{"compound": "Cs₂SnPbCl₆", "space_group": "#123", "method": "GGA-PBEsol", "calculated density [g/cc]": 3.875, "average nearest-neighbor distance ⟨d_NN⟩ [Å]": 2.996, "unit-cell edge length a [Å]": 5.562, "unit-cell parameter c [Å]": 11.14, "average distance from the Pb site to its 6 nearest neighbors [Å]": 2.795}
{"compound": "SrPbTi₂O₆", "space_group": "#107", "method": "GGA-PBE", "computed minimum direct band gap [eV]": 2.075}
{"compound": "rhombohedral BaTiO₃", "space_group": "#160", "method": "r2SCANh", "computed VBM–CBM gap [eV]": 3.5, "observed": "BaTiO3 (perovskite, P4mm): band gap = 3.3 eV (approximate)"}
{"compound": "Co₁₁Pd₃", "space_group": "#156", "system": "+2.4% biaxial strain in the (0001) plane", "method": "EAM (force field)", "E_strain [meV atom⁻¹]": 12.21, "average in-plane stress (tensile positive) [GPa]": 6.468}
{"compound": "SrPbRu2O6", "space_group": "I-42m", "system": "-0.5% biaxial strain in the (001) plane", "method": "GGA-PBE", "atomic volume [Å³/atom]": 12}
{"compound": "NbMoCN", "space_group": "P3m1", "system": "+3% uniaxial strain along [1-100]", "method": "GGA-PBEsol", "mean transverse normal strain [%]": -0.784}
{"compound": "SnSe2", "system": "sheet, +6% biaxial strain in its plane", "method": "GGA-PBEsol", "lowest optical phonon frequency at Γ (imaginary shown as negative) [1/cm]": 107.5}
{"compound": "CsV4O8", "space_group": "Cm", "method": "r²SCAN", "net magnetic moment μ [μB/atom]": 0.4}
{"compound": "Mg2Zn3O5", "space_group": "R3m", "method": "r²SCAN", "remark": "doubtful: it includes the strain energy of another functional's geometry", "E_form [eV atom⁻¹]": -2.2}
{"compound": "hcp Ru", "space_group": "#194", "system": "-1% biaxial strain in the (0001) plane", "method": "GGA-PBEsol", "out-of-plane strain normal to (0001) [%]": 0.541}
{"compound": "orthorhombic tridymite (SiO₂)", "space_group": "#20", "system": "+2% biaxial strain in the (001) plane, other dimensions held", "method": "HSE", "computed minimum direct band gap [eV]": 7.218, "observed": "unstrained SiO2 (P42/mnm): optical gap = 8.75 eV (single crystal, 290 K, optical absorption threshold)"}
{"compound": "CuSnO₂", "space_group": "#99", "system": "-1.5% uniaxial strain along [100]", "method": "PBE+D3(BJ)", "remark": "doubtful", "E_strain [meV atom⁻¹]": 1.376}